Simulation summary

[PET-OMAD-S (machine-learned potential)] In6AlAs7 in R3m, no. 160 (remark: without LO-TO splitting): top optical phonon = 346 cm⁻¹
[MACE-MPA-0 (machine-learned potential)] AuAl8 in I4/mmm, no. 139 (remark: without LO-TO splitting): top optical phonon = 271 cm⁻¹
[SevenNet-0 (machine-learned potential)] ordered MgS0.8Te0.2 in I-4, no. 82 (remark: without LO-TO splitting): top optical phonon = 296 cm⁻¹
[PBEsol] TiNbRh6Tl4 in Cmmm, no. 65 (remark: without LO-TO splitting): top optical phonon = 303 cm⁻¹
[r2SCAN] LuIrAl in P-62m, no. 189, under biaxial strain of -2.4% in the (0001) plane (remark: without LO-TO splitting): top optical phonon = 342 cm⁻¹
[PBEsol] TiNiC2 in P4/nmm, no. 129 (remark: without LO-TO splitting): top optical phonon = 1316 cm⁻¹
[PBEsol] NaNCO in R3m, no. 160, P = 8 GPa (remark: without LO-TO splitting): top optical phonon = 2350 cm⁻¹
[MACE-MPA-0 (machine-learned potential)] Ti3V3CN5 in P3m1 (remark: without LO-TO splitting): top optical phonon = 608 cm⁻¹
[PBEsol] Pb3ZnS4 in P-43m (remark: without LO-TO splitting): top optical phonon = 274 cm⁻¹
[r2SCAN] Pd5Ag2Se in I4mm, no. 107 (remark: without LO-TO splitting): top optical phonon = 232 cm⁻¹
[PET-OMAD-S+D3(BJ) (machine-learned potential)] InSeBr in P63mc, no. 186 (remark: without LO-TO splitting): top optical phonon = 220 cm⁻¹
[PET-OMat-S (machine-learned potential)] MgScSi6 in P4/mmm, no. 123 (remark: without LO-TO splitting): top optical phonon = 333 cm⁻¹
[r2SCAN] Ag4Sn in R-3m, no. 166 (remark: without LO-TO splitting): top optical phonon = 160 cm⁻¹
[HSE06+D3] CO2 in R-3c, no. 167, P = 3 GPa (remark: without LO-TO splitting): top optical phonon = 2488 cm⁻¹ [measured: CO2 (alpha-CO2 (cubic), Pa-3): highest zone-centre phonon 2344 cm⁻¹ (film, 65 K, infrared transmission spectroscopy)]
[PBEsol] Na2NbVS4 in P-6m2, no. 187 (remark: without LO-TO splitting): top optical phonon = 444 cm⁻¹
[PBEsol] WMnFeZn in F-43m, no. 216 (remark: without LO-TO splitting): top optical phonon = 271 cm⁻¹
[rVV10] C4H6Te4 in P21/c, no. 14 (remark: without LO-TO splitting): top optical phonon = 3089 cm⁻¹
[r2SCAN+D3(BJ)] C5H5ClIAs in P21/m, no. 11, P = 3 GPa (remark: without LO-TO splitting): top optical phonon = 3213 cm⁻¹
[EAM (force field)] TaWCo9Cu in R3m, no. 160 (remark: without LO-TO splitting): top optical phonon = 298 cm⁻¹
[r2SCAN] V2NbCu3 in P4/mmm, no. 123 (remark: without LO-TO splitting): top optical phonon = 274 cm⁻¹
[PET-OMAD-S (machine-learned potential)] ordered Hg0.8Zn0.2Se0.2Te0.8 in I-4m2, no. 119 (remark: without LO-TO splitting): top optical phonon = 177 cm⁻¹
[MACE-MPA-0 (machine-learned potential)] MgAl2GeO6 in R-3, no. 148 (remark: without LO-TO splitting): top optical phonon = 662 cm⁻¹
[rev-vdW-DF2] Pd3Si in Pm-3m (remark: without LO-TO splitting): top optical phonon = 240 cm⁻¹
[MACE-MPA-0 (machine-learned potential)] Ti4WCu3 in P4/mmm, no. 123 (remark: without LO-TO splitting): top optical phonon = 231 cm⁻¹